Computed values

Neutral V_H (site 2 of 4) in α′-AlH3 (72-atom cell) was studied in HSE06 hybrid DFT, where its calculated width of the largest electronic gap close to EF equals 1.723 eV, its calculated energy of the lowest unoccupied state relative to the highest occupied state equals 1.579 eV, its M_tot per cell equals 1 μ_B and its highest spin magnetic moment among all atomic sites equals 0.035 μ_B. Experimentally, undoped AlH3 (R-3c) has an optical gap of 3.72 eV (powder, UV-vis diffuse reflectance absorption edge).
ordered Hf0.25Zr0.75O2 [I-42m] was studied in HSE06 hybrid DFT, where its calculated width of the largest electronic gap close to EF equals 5.828 eV and its calculated energy of the lowest unoccupied state relative to the highest occupied state equals 5.828 eV.
Neutral V_Ta in TaLaN2O [Pmc2_1] (40-atom cell) was studied in HSE06 hybrid DFT (remark: doubtful: the run may have ended in a false, metastable or unconverged electronic or spin state), where its calculated width of the largest electronic gap close to EF equals 0.444 eV, its calculated energy of the lowest unoccupied state relative to the highest occupied state equals 0.444 eV, its M_tot per cell equals 1 μ_B and its highest spin magnetic moment among all atomic sites equals 0.768 μ_B. When undoped TaLaN2O (perovskite) is measured, the optical gap is 2.0 eV (powder, 298 K, diffuse reflectance onset).
Within HSE06+D3(BJ), Al_Zn (next to 2 Br and 2 Cl) in ordered ZnCl1.5Br0.5 [Pmm2] (1 in 8) is found to have a calculated width of the largest electronic gap close to EF of 3.914 eV and a calculated energy of the lowest unoccupied state relative to the highest occupied state of 0.000 eV.
VY2PO8 [I-4m2] was studied in DD-r2SCANH, where its calculated width of the largest electronic gap close to EF equals 6.040 eV and its calculated energy of the lowest unoccupied state relative to the highest occupied state equals 6.040 eV.
Within HSE06 hybrid DFT, neutral V_La in LaSrAsS [R3m] (28-atom cell) (remark: doubtful) is found to have a calculated width of the largest electronic gap close to EF of 0.450 eV.
AlSeO4F [P-1] was studied in HSE06 hybrid DFT, where its calculated width of the largest electronic gap close to EF equals 5.904 eV and its calculated energy of the lowest unoccupied state relative to the highest occupied state equals 5.904 eV.
Within r2SCAN+rVV10, S_N (site 3 of 3) in Ga3SiCN3 [Pm] (1 in 12) is found to have a calculated width of the largest electronic gap close to EF of 2.773 eV and a calculated energy of the lowest unoccupied state relative to the highest occupied state of 0.000 eV.
Al8PAs5Sb2 [Cm] was studied in v2-sregTM, where its calculated width of the largest electronic gap close to EF equals 1.032 eV and its calculated energy of the lowest unoccupied state relative to the highest occupied state equals 1.032 eV.
S_O (site 3 of 3) in MoSr3O6 [P2_1/c] (1 in 24) was studied in DFT (PBEsol), where its calculated width of the largest electronic gap close to EF equals 1.893 eV and its calculated energy of the lowest unoccupied state relative to the highest occupied state equals 1.893 eV.
Within HSE06+D3(BJ), Zn_Bi in BiScSb2Te6 [R3m] (1 in 4) is found to have a calculated width of the largest electronic gap close to EF of 0.669 eV and a calculated energy of the lowest unoccupied state relative to the highest occupied state of 0.000 eV.
Within HSE06 hybrid DFT, neutral Li_i in TiCu4Te4 [I-42m] (36-atom cell) is found to have a calculated width of the largest electronic gap close to EF of 1.474 eV and a calculated energy of the lowest unoccupied state relative to the highest occupied state of 0.000 eV.
VSe [Cmcm] was studied in r2SCAN+D3(BJ), where its calculated width of the largest electronic gap close to EF equals 1.131 eV and its calculated energy of the lowest unoccupied state relative to the highest occupied state equals 1.131 eV.
A neutral Ga vacancy (site 1 of 2) in InGaN2 [Amm2] (32-atom cell) was studied in HISS, where its calculated width of the largest electronic gap close to EF equals 1.222 eV, its calculated energy of the lowest unoccupied state relative to the highest occupied state equals 1.222 eV, its M_tot per cell equals 3 μ_B and its highest spin magnetic moment among all atomic sites equals 0.739 μ_B. Experiment gives In0.5Ga0.5N (alloy, wurtzite, P63mc) a band gap of 1.75 eV (film, 295 K, optical absorption).
Within B3PW91, MoO3-II [P21/m] is found to have a calculated width of the largest electronic gap close to EF of 3.621 eV and a calculated energy of the lowest unoccupied state relative to the highest occupied state of 3.621 eV. Experiment gives MoO3 (orthorhombic alpha-MoO3, Pnma) a band gap of 3.2 eV.
Hf substituting for Sc in Sc3GaO6 [R-3] (1 in 12) was studied in TM, where its calculated width of the largest electronic gap close to EF equals 4.533 eV and its calculated energy of the lowest unoccupied state relative to the highest occupied state equals 0.000 eV.
Within DFT (PBEsol), Cr_Sn in Sn2La2O7 [Fd-3m] (1 in 8) (remark: doubtful) is found to have a calculated width of the largest electronic gap close to EF of 1.322 eV. Experiment gives undoped Sn2La2O7 (pyrochlore, Fd-3m) a band gap of 4.3 eV.
Within r2SCAN+D3(BJ)-ATM, neutral V_Zr (site 1 of 2) in ZrSe2 [P6_3/mmc] (36-atom cell) is found to have a calculated width of the largest electronic gap close to EF of 0.285 eV and a calculated energy of the lowest unoccupied state relative to the highest occupied state of 0.285 eV. In experiments on undoped ZrSe2 (P-3m1), the band gap is 1.2 eV.
H_O (site 7 of 8) in ZrSrP2O8 [P-1] (1 in 32) was studied in LC-ωPBE (remark: doubtful), where its calculated width of the largest electronic gap close to EF equals 7.581 eV.
A neutral S vacancy (site 4 of 4) in Ag2SbAlS4 [P1] (32-atom cell) was studied in DD-r2SCANH, where its calculated width of the largest electronic gap close to EF equals 1.955 eV and its calculated energy of the lowest unoccupied state relative to the highest occupied state equals 1.955 eV.
Within r2SCAN meta-GGA, Ni_Cd in cinnabar CdTe (8.33% Ni) is found to have a calculated width of the largest electronic gap close to EF of 0.266 eV and a calculated energy of the lowest unoccupied state relative to the highest occupied state of 0.266 eV. In experiments on undoped CdTe (phase not stated), the band gap is 1.5 eV (unstressed).
Hg substituting for Zn (site 3 of 3) in MgCd2Zn3Te6 [Pm] (1 in 12) was studied in DFT (PBEsol), where its calculated width of the largest electronic gap close to EF equals 0.862 eV and its calculated energy of the lowest unoccupied state relative to the highest occupied state equals 0.862 eV.
Within r2SCAN50, Al3Ga2In2Sb7 [P1] is found to have a calculated width of the largest electronic gap close to EF of 3.167 eV and a calculated energy of the lowest unoccupied state relative to the highest occupied state of 3.167 eV.
Within HSE12+SOC, Th3P4-type Hf3N4 is found to have a calculated width of the largest electronic gap close to EF of 2.155 eV and a calculated energy of the lowest unoccupied state relative to the highest occupied state of 2.155 eV. In experiments on it, the band gap is 1.8 eV (at an unstated temperature, by x-ray absorption and emission).